DFT (PBEsol) gives rhombohedral B2NP (space group R3m, rhombohedral) a mean atomic volume of 8.7 Å^3/atom.
PET-MAD-S 1.6+D3(BJ) (machine-learned potential) predicts that tetragonal BaO2 has a mean atomic volume of 16.3 Å^3/atom. As measured, BaO2 (I4/mmm) has a volume of 16.52 Å³/atom (diffraction).
DFT-LDA gives monoclinic HfTiAs2Br2 (space group Pm, monoclinic) a mean atomic volume of 22.7 Å^3/atom.
CHGNet 0.3.0 (machine-learned potential) gives tetragonal intermetallic MnSn2 (space group I4/mcm, tetragonal) a mean atomic volume of 19.8 Å^3/atom. Experimentally, it has a volume of 20.13 Å³/atom (diffraction).
r2SCAN meta-GGA predicts that hexagonal intermetallic MgYAg (space group P-62m, hexagonal) has a mean atomic volume of 23.5 Å^3/atom. In the lab, it shows a volume of 23.37 Å³/atom (diffraction).
RPBE gives cubic CsHgCl3 (space group Pm-3m, cubic) a mean atomic volume of 31.9 Å^3/atom. Measurements on CsHgCl3 (Pm-3m) find a volume of 32.20 Å³/atom (diffraction).
DFT-LDA predicts that triclinic Mg4Si3GeN8 (space group P1, triclinic) has a mean atomic volume of 10.7 Å^3/atom.
PET-OMat-S (machine-learned potential) predicts that trigonal ordered Cd0.5Hg0.5Te (space group P3m1, trigonal) has a mean atomic volume of 36.7 Å^3/atom.
rigid-ion Morse (force field) predicts that CaSnGeO5 (space group C2/c) has a mean atomic volume of 13.2 Å^3/atom.
PET-MAD-S 1.6 (machine-learned potential) gives Sn3Si (space group P-4m2) a mean atomic volume of 31.2 Å^3/atom.
DFT-LDA predicts that NaCl-type SrO has a mean atomic volume of 16.4 Å^3/atom. Measurements on SrO (Fm-3m) find a volume of 17.01 Å³/atom (diffraction).
PBE+D3(BJ) gives 2H-TaS2 a mean atomic volume of 18.9 Å^3/atom. Experimentally, it has a volume of 19.18 Å³/atom (diffraction).
r2SCAN+rVV10 gives monoclinic Be3ZnSTe2Se (space group Cm, monoclinic) a mean atomic volume of 20.2 Å^3/atom.
DFT (PBEsol) gives MoCo2B4 (space group Immm) a mean atomic volume of 8.0 Å^3/atom. As measured, it has a volume of 8.34 Å³/atom (diffraction).
rigid-ion Morse (force field) predicts that orthorhombic barium tin oxide (BaSnO3) (space group Imma, orthorhombic) has a mean atomic volume of 14.0 Å^3/atom. When BaSnO3 (Pm-3m) is measured, the volume is 13.87 Å³/atom (diffraction).
DFT-LDA predicts that cubic barium zirconium lead oxide (Ba4ZrPb3O12) (space group Im-3m, cubic) has a mean atomic volume of 15.1 Å^3/atom.
DFT (PBEsol) gives monoclinic Ca2Si2P3Br3 (space group Cm, monoclinic) a mean atomic volume of 24.6 Å^3/atom.
PET-MAD-S 1.6 (machine-learned potential) gives tetragonal ordered Ba0.8Sr0.2 (space group I4/m, tetragonal) a mean atomic volume of 61.2 Å^3/atom.
DFT (PBEsol) gives ScSiGeNbO8 (space group I-4m2) a mean atomic volume of 10.8 Å^3/atom.
DFT (PBEsol) gives tetragonal Y3InP3N (space group P4/mmm, tetragonal) a mean atomic volume of 20.1 Å^3/atom.
DFT (PBE) gives monoclinic hafnium zirconium tantalum nitride (HfZr4Ta2N7) (space group C2/m, monoclinic) a mean atomic volume of 11.6 Å^3/atom.
DFT (PBEsol) gives Sr3Zn6AsP2Sb3 (space group P31m) a mean atomic volume of 23.5 Å^3/atom.
r2SCAN meta-GGA predicts that cubic Mg4SnSiO8 (space group F-43m, cubic) has a mean atomic volume of 10.4 Å^3/atom.
DFT (PBEsol) predicts that monoclinic indium aluminum gallium nitride (In6AlGaN8) (space group Cm, monoclinic) has a mean atomic volume of 14.5 Å^3/atom.
SCAN gives cubic ordered Al0.75Ga0.25As (space group Pm-3m, cubic) a mean atomic volume of 18.3 Å^3/atom.
DFT-LDA predicts that orthorhombic tin sulfide (SnS2) (space group Fdd2, orthorhombic) (remark: doubtful: it relaxed to a cell whose proportions differ from the given one's by over 8%) has a mean atomic volume of 25.1 Å^3/atom.
MACE-MPA-0 (machine-learned potential) gives orthorhombic zirconium oxide (ZrO2) (space group Pca2_1, orthorhombic) a mean atomic volume of 11.8 Å^3/atom. In experiments on ZrO2 (Pca21), the volume is 11.28 Å³/atom (diffraction).
rev-vdW-DF2 predicts that orthorhombic copper aluminum selenide (CuAlSe2) (space group Amm2, orthorhombic) has a mean atomic volume of 20.4 Å^3/atom. In experiments on CuAlSe2 (I-42d), the volume is 21.54 Å³/atom (diffraction).
DFT (PBEsol) predicts that trigonal Mg2AsI (space group P3m1, trigonal) has a mean atomic volume of 26.4 Å^3/atom.
DFT-LDA gives GaAlP2 (space group P-4m2) a mean atomic volume of 19.8 Å^3/atom.
MACE-MPA-0 (machine-learned potential) gives orthorhombic intermetallic Pd2Ni3 (space group Immm, orthorhombic) a mean atomic volume of 12.9 Å^3/atom.
MACE-MPA-0 (machine-learned potential) gives tetragonal barium strontium titanium oxide (BaSrTi2O6) (space group P4/mmm, tetragonal) a mean atomic volume of 12.7 Å^3/atom.